Calculated properties

With PET-OMAD-S (machine-learned potential), we obtain for triclinic Al3Ga3P5As [P1] a mean atomic volume of 20.7 Å³ per atom.

Calculations on NaMg2AlSe2S2 [Fmm2] with DFT-PBEsol (remark: doubtful) yield a directional harmonic mean hole mass ⟨1/mh*⟩⁻¹ of 1.602 m_0.

With DFT-PBEsol, we obtain for a neutral Al vacancy in InGa2AlP4 [Pmm2] (32-atom cell, from the pure elements) a formation energy of 4.73 eV.

Calculations on a neutral W vacancy defect (Vac_W) in rhombohedral TaWS2Se2 [R3m] (24-atom host supercell) with optB88-vdW yield an average DOS within approximately ±0.4 eV of the Fermi level of 0.641 states/eV per atom.

Calculations on the (010) surface of HgZn2S3 [Fdd2] (5.9 Å film) with DFT (r2SCAN) yield a ⟨dNN⟩ of 2.298 angstrom, a slab thickness between the outermost nuclei of 4.051 angstrom and a minimum interatomic distance of 2.249 angstrom.

Calculations on Rh replacing Ge (Rh_Ge) (site 2 of 2) in orthorhombic GeSe2 [Fdd2] (1 of 12 replaced) with r2SCAN+rVV10 yield a substitution energy of 0.99 eV.

Calculations on a neutral Ag vacancy defect (Vac_Ag) (next to 7 Ag and 3 Se) in monoclinic CsAg3Se2 [C2/m] (36-atom cell, μi = μi(pure element)) with r2SCAN+D3(BJ)+SOC (remark: doubtful: it includes the strain energy of another functional's geometry) yield a formation energy of 0.78 eV.

Calculations on a sheet of HfTe2 [R-3m] (2 layers) with GAM yield a calculated E_gap of 0.00 eV.

Calculations on Cd replacing Cr (Cd_Cr) (site 1 of 4) in monoclinic KCr3S5 [C2/m] (1 of 12 replaced) with DFT (r2SCAN) (remark: not the ground state) yield a total spin magnetic moment of the cell of 32 μB and a largest local spin magnetic moment μ_spin of 2.975 μB.

With r2SCANh, we obtain for wolframite-type ScNbO4 [P2/c] a calculated largest gap near EF of 4.923 eV and a calculated energy gap between occupied and unoccupied states of 4.923 eV. In experiments on it, the optical gap is 4.8 eV (from a fit with excitons, not a Tauc plot, at room temperature, by diffuse reflectance, on a powder).

With DFT-PBEsol, we obtain for a neutral Sn vacancy in Ba4CaSn3O12 [Im-3m] (40-atom cell, from the pure elements) a formation energy of 11.92 eV.

Calculations on rhombohedral ordered Hf0.25Zr0.75Se2 [R-3m] with rev-vdW-DF2 yield a C44 of 3.56 GPa, an enthalpy of mixing ΔH_mix from the R-3m end members ZrSe2 and HfSe2 of 0.436 meV per atom and an isotropic Poisson ratio (VRH) of 0.289.

Calculations on Mo replacing Ta (Mo_Ta) in wolframite InTaO4 [P2/c] (1 of 4 replaced) with hybrid DFT (HSE06) yield a calculated largest gap near EF of 2.384 eV, a calculated energy gap between occupied and unoccupied states of 1.732 eV and a total spin magnetic moment of the cell of 1 μB.

Calculations on Li replacing Pd (Li_Pd) in orthorhombic ZrPdSi [Pnma] (1 of 8 replaced) with hybrid DFT (HSE06) yield a substitution energy of 1.75 eV.

With DFT (r2SCAN), we obtain for a neutral O vacancy (site 1 of 3) in ZnO [R3m] (24-atom cell) a mean outward NN displacement Δr around the defect of -0.167 angstrom and a maximum host-atom displacement Δr_max of 0.256 angstrom.

With hybrid DFT (HSE06), we obtain for Ge5S2Se2Te [R3m] an E_form of -0.13 eV atom⁻¹.